Q: What does GGA-PBE give for CoSi2 (P-3m1) (at 4 GPa)?
A: The theoretical band gap is 0.00 eV.

Q: What does GGA-PBE give for HfSnO4 (P4/nbm)?
A: The theoretical band gap is 3.09 eV.

Task: estimate the HSE06@PBE result for In4Ga3BN8 (#6).
Answer: theoretical band gap 1.24 eV

Q: What does GW (G0W0@LDA) give for wurtzite beryllia (#186) (uniaxial [0001] strain of +1.6%, laterally clamped)?
A: The theoretical band gap is 10.49 eV.
When unstrained BeO (wurtzite, P63mc) is measured, the band gap is 10.6 eV.

Task: estimate the GGA-PBEsol result for BiS2 (C2/m) (-0.8% uniaxial strain along [100]).
Answer: theoretical band gap 0.85 eV
When unstrained BiS2 (C2/m) is measured, the optical gap is 1.1 eV (at an unstated temperature, by UV-Vis-NIR spectroscopy).

Task: estimate the GGA-PBEsol result for cubic perovskite cesium cadmium fluoride (-2% axial strain in the [110] direction).
Answer: theoretical band gap 3.18 eV

Q: What does B3LYP give for alpha-cesium tin triiodide (#221)?
A: The theoretical band gap is 1.51 eV.

Q: What does DFT-LDA give for Cs5RbCl6 (#164)?
A: The theoretical band gap is 4.61 eV.

Q: What does GGA-PBE give for GaAlSb2 (R3m)?
A: The theoretical band gap is 0.15 eV.

Task: estimate the GGA-PBEsol result for corundum-type gallia (pressurized to 3 GPa).
Answer: theoretical band gap 2.50 eV
Experimentally, Ga2O3 (α, corundum, R-3c) at ambient pressure has a band gap of 5.1 eV.

Task: estimate the GGA-PBEsol result for Pb6S5Se (#38) (pressurized to 1 GPa).
Answer: theoretical band gap 0.82 eV

Q: What does r²SCANh give for Sr2ScNbO6 (#87) (uniaxial [100] strain of +3%, laterally clamped)?
A: The theoretical band gap is 4.17 eV.